First-principles data

Experiment gives AlTaO4 (C2/m) at ambient pressure a volume of 11.73 Å³/atom (diffraction). According to MACE-MPA-0 (machine-learned potential), aluminum tantalum oxide (AlTaO4) (space group P-4m2, No. 115) (external pressure of 3 GPa) has a mean atomic volume of 10 A^3/atom.
At the PBE level, La2ScTiO6 (space group P4/mmm) shows a mean atomic volume of 13 A^3/atom.
At the PBE level, Rh3Al4 intermetallic (space group Cm, No. 8) shows a mean atomic volume of 15 A^3/atom.
According to PET-OMAD-S (machine-learned potential), Nb3WMo3 intermetallic (space group R3m, No. 160) has a mean atomic volume of 17 A^3/atom.
According to PBEsol, Na2Mn3VO8 (space group R-3m) (at 8 GPa) has a mean atomic volume of 10 A^3/atom.
At the LDA level, cadmium tin oxide (CdSnO2) (space group P4mm, No. 99) (external pressure of 3 GPa) shows a mean atomic volume of 15 A^3/atom.
At the GFN1-xTB (tight binding) level, SnSi3C4 (space group P3m1, No. 156) (+0.75% (0001) biaxial strain) shows a mean atomic volume of 12 A^3/atom.
According to r2SCAN, Hg3SeTe2 (space group C222, No. 21) has a mean atomic volume of 30 A^3/atom.
Experiment gives InN (P63mc) a volume of 15.39 Å³/atom (diffraction). According to PBEsol, indium nitride (InN) has a mean atomic volume of 15 A^3/atom.
According to PBE, Pt4SiGe5 (space group Imm2, No. 44) has a mean atomic volume of 23 A^3/atom.
According to MACE-MPA-0 (machine-learned potential), LiFeN (space group P63mc) (+1.5% uniaxial strain along [0001]) (remark: doubtful: it relaxed to a cell whose proportions differ from the given one's by over 8%) has a mean atomic volume of 11 A^3/atom.
According to PBE, copper indium gallium oxide (Cu2InGaO4) (space group P-3m1, No. 164) has a mean atomic volume of 13 A^3/atom.
At the rev-vdW-DF2 level, WMoSeTe3 (space group P3m1, No. 156) (external pressure of 3 GPa) shows a mean atomic volume of 23 A^3/atom.
When BaFCl (P4/nmm) is measured, the volume is 23.25 Å³/atom (diffraction). According to PBEsol, BaFCl (space group P4/nmm, No. 129) has a mean atomic volume of 22 A^3/atom.
At the PBE level, lithium copper cobalt oxide (Li4CuCoO4) (space group P2/m, No. 10) shows a mean atomic volume of 10 A^3/atom.
According to PBE, barium zirconium titanium oxide (Ba2ZrTiO6) (space group P4mm, No. 99) (starting from the P4mm structure) has a mean atomic volume of 14 A^3/atom.
At the PET-OMAD-S (machine-learned potential) level, indium gallium aluminum nitride (InGaAl2N4) (space group P3m1, No. 156) shows a mean atomic volume of 12 A^3/atom.
According to r2SCAN+D3(BJ), tungsten molybdenum sulfide (WMo3S8) (space group Pmm2, No. 25) (-0.75% (010) biaxial strain) has a mean atomic volume of 18 A^3/atom.
When unstrained BaTi2O5 (C2/m) is measured, the volume is 12.68 Å³/atom (diffraction). According to SevenNet-0 (machine-learned potential), barium titanium oxide (BaTi2O5) (space group C2/m, No. 12) (-3% (001) biaxial strain) has a mean atomic volume of 13 A^3/atom.
According to PBEsol, W3MoSi8 (space group C2/m) has a mean atomic volume of 13 A^3/atom.
In experiments on K3Sb (P63/mmc), the volume is 42.02 Å³/atom (diffraction). According to PBE, hexagonal K3Sb has a mean atomic volume of 44 A^3/atom.
According to r2SCAN, thallium gallium aluminum antimonide (TlGa3AlSb5) (space group R3m, No. 160) has a mean atomic volume of 31 A^3/atom.
When unstrained MnZn (Pm-3m) is measured, the volume is 14.47 Å³/atom (diffraction). At the MACE-MPA-0 (machine-learned potential) level, B2 MnZn (space group Pm-3m) (-0.8% biaxial strain in the (001) plane) shows a mean atomic volume of 14 A^3/atom.
As measured, OsSi (P213) has a volume of 13.22 Å³/atom (diffraction). At the SevenNet-0 (machine-learned potential) level, B20 OsSi shows a mean atomic volume of 14 A^3/atom.